DFT results

Q: What does r²SCAN give for CoSi (Pnma)?
A: The volume is 11.5 Å³/atom.

Task: estimate the r²SCAN result for HfIrAs (P-62m).
Answer: volume 16.4 Å³/atom

Task: estimate the r²SCAN result for lanthanum(III) oxide (P2_1/m).
Answer: volume 19.8 Å³/atom
Experimentally, La2O3 (Ia-3) has a volume of 18.62 Å³/atom (diffraction).

Q: What does GGA-PBEsol give for CsBa16O16 (Cmmm)?
A: The volume is 26.3 Å³/atom.

Task: estimate the r²SCAN result for vanadyl arsenate (Pnma).
Answer: volume 12.9 Å³/atom
In experiments on VO(AsO4) (P21/c), the volume is 11.92 Å³/atom (298 K, diffraction).

Task: estimate the PBE0 result for Ba23Sr6BeO30 (P1).
Answer: volume 20.1 Å³/atom

Task: estimate the r²SCAN result for MgRe2N4 (Cmc21).
Answer: volume 11.1 Å³/atom

Task: estimate the r²SCAN result for TlCrGeSeS3 (R-3).
Answer: volume 26.5 Å³/atom

Q: What does r²SCAN+U give for Ac2Ti2O7 (Fd-3m)?
A: The volume is 13.7 Å³/atom.

Task: estimate the r²SCAN result for KLi2P (Pmmn).
Answer: volume 21.7 Å³/atom

Task: estimate the r²SCAN result for Sr2Ho3Ir4Si10 (P4/mbm).
Answer: volume 18.5 Å³/atom

Q: What does r²SCAN give for Hf3TaMn3Fe5 (P3m1)?
A: The volume is 14.4 Å³/atom.